tetragonal Fe4CoNi15 (P4/mmm, no. 123), pressure: 12 GPa
functional: r²SCAN
volume: 10.3 Å³ per atom

cubic MgCdGe (F-43m, no. 216), +1.5% uniaxial strain parallel to [111]
functional: HISS
remark: doubtful: the result may have an error that comes from the set-up or the analysis
volume: 22.1 Å³ per atom

rhombohedral BaCu4As2 (R-3m, no. 166)
functional: r²SCAN
volume: 17.9 Å³ per atom
lab value: volume 18.09 Å³/atom (diffraction)

tetragonal Pb3SnNb2O9 (P4/mmm, no. 123), pressure: 1.5 GPa
functional: CHGNet 0.3.0 (machine-learned potential)
volume: 13.9 Å³ per atom

tetragonal CaC2 (I4/mmm, no. 139), pressure: 8 GPa
functional: PBEsol+D3(BJ)
volume: 13.5 Å³ per atom
lab value: CaC2 (P-1) at ambient pressure: volume 16.32 Å³/atom (diffraction)

monoclinic PbSn2HgSe4 (P2/m, no. 10)
functional: GGA-PBEsol
volume: 26.0 Å³ per atom

orthorhombic ordered In0.5Al0.5As0.25Sb0.75 (Fmm2, no. 42)
functional: r²SCANh
volume: 29.8 Å³ per atom

rhombohedral Bi3PTe6 (R3m, no. 160)
functional: rev-vdW-DF2
volume: 32.2 Å³ per atom

tetragonal MnPd6In (I4mm, no. 107)
functional: GGA-PBEsol
volume: 15.0 Å³ per atom

cubic MgY2Ag (Fm-3m, no. 225)
functional: r²SCAN
volume: 25.6 Å³ per atom

tetragonal SrCuO2
functional: OFR2
volume: 13.1 Å³ per atom

tetragonal CoPt2Fe (P4/mmm, no. 123)
functional: WC
volume: 13.3 Å³ per atom

YSc2Hf3N6 (C2/m), +2% biaxial strain in the (010) plane
functional: GGA-PBEsol
volume: 12.1 Å³ per atom

rhombohedral Rh2CoAgAl4 (R-3m, no. 166)
functional: HSE
volume: 13.5 Å³ per atom

orthorhombic La2S2HF (Pmma, no. 51)
functional: GGA-PBEsol
volume: 18.2 Å³ per atom

triclinic C16H12N2O8PtS4 (P-1, no. 2), pressure: 8 GPa
functional: r²SCAN+D3(BJ)
volume: 8.9 Å³ per atom
lab value: C16H12N2O8PtS4 (P-1) at ambient pressure: volume 11.49 Å³/atom (173 K, diffraction)

CoNiV2Sb4 (P-3m1)
functional: r²SCAN
volume: 18.2 Å³ per atom

rhombohedral CaLa2RhO6 (R-3, no. 148), -2.25% (0001) biaxial strain
functional: r²SCAN
volume: 13.3 Å³ per atom

rhombohedral LaNi12B6 (R-3m, no. 166)
functional: SevenNet-0 (machine-learned potential)
volume: 10.3 Å³ per atom
lab value: LaNi12B6 (Cmc21): volume 10.37 Å³/atom (diffraction)

monoclinic HfW2TaC4 (C2/m, no. 12)
functional: GGA-PBEsol
volume: 10.8 Å³ per atom

CuAu-type CuGaS2
functional: GGA-PBEsol
volume: 18.6 Å³ per atom
lab value: CuGaS2 (I-42d): volume 18.72 Å³/atom (diffraction)

Ti6Al2O (P-3m1), at 9 GPa
functional: vdW-DF-cx
volume: 14.0 Å³ per atom

rhombohedral Ta2W4Mo (R-3m, no. 166), -1.2% uniaxial strain parallel to [0001]
functional: r²SCAN
volume: 16.4 Å³ per atom

In3GaAlSb5 (Imm2)
functional: GGA-PBEsol
volume: 32.3 Å³ per atom